Computed values

MS-B86bl gives CaNiCuSi₂ in I-4m2, #119 an enthalpy of formation of -0.43 eV atom⁻¹. GGA-PBEsol predicts that Rb₂CaThTe₄ in P2/m, #10 has a mean atomic volume of 38.0 Å3/atom. GGA-PBEsol gives Mg₂CdS₂Se in Cmc2₁, #36 an incompressibility of 55 GPa. GGA-PBEsol predicts that KLi₂SbS₄ in I-42m, #121 has a computed direct band gap of 1.986 eV. r2SCAN+D3(BJ) gives KNbO₃ (potassium niobate) in R-3, #148 (remark: without LO-TO splitting) a top zone-centre optical mode of 793 cm-1. In experiments on KNbO3 (orthorhombic perovskite, Amm2), the highest zone-centre phonon is 600 cm⁻¹ (ceramic, 300 K, Raman). N12 gives CuAuCdSiTe₄ in I-4, #82 a polycrystalline transverse sound velocity of 1.762 km/s and a Debye characteristic temperature from elastic data of 191.6 K. r²SCAN predicts that Zr₄PtCu in I422, #97 has a mean atomic volume of 19.6 Å3/atom. DD-r2SCANH predicts that r-BN in R3m (at 1.5 GPa) has a computed direct band gap of 7.206 eV. When BN (hexagonal (h-BN), P63/mmc) is measured, the smallest direct gap is 6.4 eV (film, 300 K, photocurrent spectroscopy). r²SCAN predicts that ZrTi₂B₆ in R-3m, #166 (fixed Ti₂GaB₆ cell) has an avg. NN distance rNN of 1.950 Å and a mean bond length between the Zr site and its 12 nearest neighbours of 2.415 Å. optB88-vdW predicts that VNiPt₂ in P4/mmm, #123 has a magnetic moment per atom of 0.29 μ_B/atom. r²SCAN predicts that NbMoPt₆Zn₄ in I4/mmm, #139 has an enthalpy of formation of -0.60 eV atom⁻¹. MACE-MPA-0+D3(BJ) (machine-learned potential) predicts that CdZn₄Se₄Te in Imm2, #44 has a minimum optical phonon frequency ω_min at the Γ point (imaginary modes negative) of 24.72 cm-1. mBEEF gives LaScSi in P4/nmm, #129 an enthalpy of formation of -0.61 eV atom⁻¹. r2SCAN+rVV10 predicts that Na₃TaS₂Se₂ in Fmm2, #42 has an enthalpy of formation of -1.26 eV atom⁻¹. MS2 predicts that La₂Rh in R-3m, #166 has a N(E) within ~0.2 eV of EF of 1.076 states/eV per atom and a ⟨vF⟩ of 3.377 10⁵ m/s. HISS gives TiOs₂Pb in Fm-3m, #225 an incompressibility of 264 GPa.